La2ZnTiO6 (lanthanum zinc titanate) (R-3) by r2SCAN meta-GGA => volume per atom 12.3 Å^3/atom; vs experiment: La2ZnTiO6 (P21/c): volume = 12.33 Å³/atom (diffraction)